First-principles data

Calculations on copper cadmium germanium sulfide (C2, no. 5) with HSE06 yield a computed electronic band gap of 1.82 eV. As measured, Cu2CdGeS4 (orthorhombic wurtzite-like, Pmn21) has a band gap of 2.05 eV (quoted from earlier experiment).

With PBEsol+D3(BJ), we obtain for Zn5Ag (Cmmm, no. 65) a D(E) averaged from about 0.2 eV below to about 0.2 eV above EF of 0.293 states/eV per atom.